Hf5CN4 in R-3m, rhombohedral | PET-MAD-S 1.6 (machine-learned potential) | E_f -1.78 eV per atom
FeV3 in Fm-3m, cubic, at the lattice parameters of V3Mo | DFT (PBEsol) | average DOS within approximately ±0.2 eV of the Fermi level 0.816 states/eV per atom | mean magnitude of the group velocity on the Fermi surface 3.322 10⁵ m/s | maximum atom-resolved spin moment 0.001 μ_B
InNi3 in I4/mmm | SevenNet-l3i5 (machine-learned potential) | V/N 13.0 A^3/atom
Zr2SrPbO6 in P4mm, tetragonal | DFT (PBE) | average electron effective mass 0.52 m_e
NbTaO5 in P2/m, monoclinic, ε_biax = +1% in the (100) plane | LAK | reciprocal of the direction-averaged inverse hole effective mass 1.780 m_e
Ga2Zr3 in P4/mbm, tetragonal, ε_biax = -1.5% in the (001) plane | DFT (PBEsol) | relative change in the (001) interplanar spacing 1.540 %
L10 AgAu, ε_biax = +0.5% in the (100) plane | revTPSS | calculated band gap 0.00 eV
B2 ZnAu in Pm-3m, cubic | PET-OMat-S (machine-learned potential) | V/N 16.2 A^3/atom [measured: volume 15.58 Å³/atom (diffraction)]